First-principles data

## HgInNO (No. 26)
DFT-PBEsol results
remark: without LO-TO splitting
top zone-centre optical mode: 545 1/cm

## KNa2ZnH5 (Immm)
r²SCAN+D3(BJ)-ATM results
remark: without LO-TO splitting
top zone-centre optical mode: 1303 1/cm

## alpha-WCl$_{6}$
rVV10 results
remark: without LO-TO splitting
top zone-centre optical mode: 386 1/cm
measured: highest zone-centre phonon = 409 cm⁻¹ (powder, 295 K, FT-Raman)

## tetragonal scheelite BiVO4 (I41/a), +2% uniaxial strain along [001], other dimensions held
DFT-PBEsol results
remark: without LO-TO splitting
top zone-centre optical mode: 802 1/cm
measured: unstrained BiVO4 (monoclinic scheelite (clinobisvanite), C2/c): highest zone-centre phonon = 826 cm⁻¹ (powder, Raman spectroscopy)

## BaMnP (No. 129)
SevenNet-0 (machine-learned potential) results
remark: without LO-TO splitting
top zone-centre optical mode: 321 1/cm

## Ta2ZrVN4 (P4mm)
DFT-PBEsol results
remark: not the ground state; doubtful; without LO-TO splitting
top zone-centre optical mode: 682 1/cm

## TaRh2 (Cmmm)
DFT-PBEsol results
remark: without LO-TO splitting
top zone-centre optical mode: 237 1/cm

## AgZnSH (No. 166), on the lattice of NaZnSH
DFT (r2SCAN) results
remark: without LO-TO splitting
top zone-centre optical mode: 1455 1/cm

## Pb2Be4S3Se3 (P3m1), on the lattice of Hg2Be4S3Se3
PET-MAD-S 1.6 (machine-learned potential) results
remark: without LO-TO splitting
top zone-centre optical mode: 638 1/cm

## Tl2CdZnF6 (P4/mmm), +2.4% biaxial strain in the (001) plane
DFT (r2SCAN) results
remark: without LO-TO splitting
top zone-centre optical mode: 497 1/cm

## AsSeCl (No. 156), -1.5% biaxial strain in the (0001) plane
DFT (LDA) results
remark: without LO-TO splitting
top zone-centre optical mode: 290 1/cm

## 2H-WS2 (P63/mmc)
rev-vdW-DF2 results
remark: without LO-TO splitting
top zone-centre optical mode: 431 1/cm
measured: highest zone-centre phonon = 438.3 cm⁻¹ (powder, 300 K, infrared reflectance)

## wurtzite Si$_{0.5}$Ge$_{0.5}$ (No. 186), +1.2% shear strain between [11-20] and [0001]
DFT (LDA) results
remark: without LO-TO splitting
top zone-centre optical mode: 414 1/cm
measured: Si0.5Ge0.5 (diamond-type random alloy, Fd-3m): highest zone-centre phonon = 490 cm⁻¹ (film, 300 K, Raman scattering)

## paramontroseite VO$_{2}$
DFT-PBEsol results
remark: without LO-TO splitting
top zone-centre optical mode: 646 1/cm
measured: VO2 (low-temperature phase, P21/c): highest zone-centre phonon = 710 cm⁻¹ (infrared-active, E perpendicular to a_m, infrared spectroscopy)

## Ba2Zn4AlGaSn2 (Amm2)
DFT-PBEsol results
remark: without LO-TO splitting
top zone-centre optical mode: 263 1/cm

## Ti$_{3}$Pt$_{2}$Ga (No. 123)
hybrid DFT (HSE06) results
remark: without LO-TO splitting
top zone-centre optical mode: 305 1/cm

## Sc$_{3}$Ru$_{2}$Si (No. 123)
PET-OMat-S (machine-learned potential) results
remark: without LO-TO splitting
top zone-centre optical mode: 317 1/cm

## beta-MoB2 (R-3m)
hybrid DFT (HSE06) results
remark: without LO-TO splitting
top zone-centre optical mode: 933 1/cm

## trigonal gallium indium aluminum oxide GaInAl2O6 (P-3m1)
DFT-PBEsol results
remark: without LO-TO splitting
top zone-centre optical mode: 741 1/cm

## ZrSn$_{2}$Se$_{6}$ (No. 148), on the lattice of TiSn2Se6
r²SCAN+D3(BJ) results
remark: doubtful: it relaxed to a cell whose proportions differ from the given one's by over 8%; without LO-TO splitting
top zone-centre optical mode: 259 1/cm

## CaPtGeSi$_{2}$ (No. 107)
HISS results
remark: without LO-TO splitting
top zone-centre optical mode: 355 1/cm

## BaSm$_{2}$O$_{3}$ (No. 164)
DFT-PBEsol results
remark: without LO-TO splitting
top zone-centre optical mode: 319 1/cm

## LiCu$_{3}$O$_{2}$ (No. 3)
DFT (r2SCAN) results
remark: without LO-TO splitting
top zone-centre optical mode: 737 1/cm

## PbZn$_{5}$S$_{4}$Te$_{2}$ (No. 8), on the lattice of HgZn5S4Te2
PET-MAD-S 1.6 (machine-learned potential) results
remark: without LO-TO splitting
top zone-centre optical mode: 328 1/cm